First-principles data

crystal	space group	experiment	functional	remark	compression modulus [GPa]
Mg4CuAg2	R-3m	-	SevenNet-0 (machine-learned potential)	-	49
hexagonal Ga2Ag3Ca	P6/mmm	-	PET-OMat-S (machine-learned potential)	-	67
Ta2V2WMo	P4mm	-	PET-OMat-S (machine-learned potential)	-	207
monoclinic ordered AgAl0.5In0.5O2	C2/m	-	PBEsol	doubtful: it relaxed to a cell whose proportions differ from the given one's by over 8%	141
hexagonal PdBaTe	P-6m2	-	PET-MAD-S 1.6 (machine-learned potential)	-	58
tetragonal AlTi3	I4/mmm	AlTi3 (P63/mmc): bulk modulus = 113 GPa	PBEsol	-	119
Cu5AuIn2	I4/mmm	-	PET-OMAD-S (machine-learned potential)	-	120
rhombohedral Cd6SeTe5	R3	-	PBEsol	-	42